Computed values

crystal  symmetry  system  method  remark  result  measured
(110) ordered Sc0.5Al0.5N surface  No. 123  8.6-Å-thick slab  PBE  -  electron affinity 2.26 eV  -
InBAl2Sb4  No. 25  -  PBEsol  -  density of states within about 0.4 eV of the Fermi level 0.061 states/eV per atom  -
ordered Ga0.5Al0.5N  No. 156  -2% biaxial strain in the (0001) plane  LDA  -  computed widest gap near the Fermi level 2.957 eV; computed gap between filled and empty levels 2.957 eV  -
Bi2Te3  No. 166  -  r2SCAN+D4  -  volume 35.3 Å³/atom  volume = 33.95 Å³/atom (diffraction)
HgZn2SeTe2  No. 44  -  PET-MAD-S 1.6 (machine-learned potential)  without LO-TO splitting  highest zone-center phonon frequency 195 cm-1  -
ordered Hf0.5Zr0.5Se2  No. 12  -  PBE+D3(BJ)  -  lattice constant a 13.72 Å; lattice constant b 3.730 Å; lattice constant c 6.449 Å; density 6.674 g/cm³; mean distance to the nearest neighbour 2.669 Å; β of the conventional cell 118.0 °  -
Ba2BiTaO6  C2/m  -  MACE-MPA-0 (machine-learned potential)  -  formation energy -2.70 eV/atom  -
Mg3Zn3Te2Se4  No. 8  -  PBEsol  -  volume 26.2 Å³/atom  -
ScInAlN3  P3m1  Sn substituting for In, 1 in 4  LDA  -  substitution energy 1.03 eV  -
MnP-type NiSi  Pnma  -  revPBE  doubtful: it includes the strain energy of another functional's geometry  formation energy -0.42 eV/atom  formation enthalpy = -86.3 kJ/mol
NaLaZr2O6  No. 65  -  HSEsol  -  computed band gap 4.00 eV  -
(100) AuCd-type MoIr surface  -  8.9-Å-thick slab  PET-OMat-S (machine-learned potential)  -  surface energy 2.33 J/m2  -
WReO6  No. 123  -  PBEsol  -  lattice constant a 3.787 Å; lattice constant c 7.577 Å  -
ordered Al0.75In0.25Se  No. 1  -  r2SCAN+D3(BJ)  -  density 4.016 g/cm³; mean distance to the nearest neighbour 2.457 Å; lattice constant a 5.605 Å; lattice constant b 6.673 Å; lattice constant c 6.694 Å; mean distance from In to its 4 nearest neighbours 2.678 Å  -
(0001) ordered W0.75Mo0.25 surface  No. 166  3.7-Å-thick slab  PBE  -  mean distance to the nearest neighbour 2.477 Å; distance between the film's outermost nuclei 2.274 Å; shortest distance between two atoms 2.245 Å  -
(10-10) hexagonal diamond Sn surface  -  film thickness: 8.0 Å, termination: H  PBE+D3(BJ)  -  ionization energy 4.56 eV  -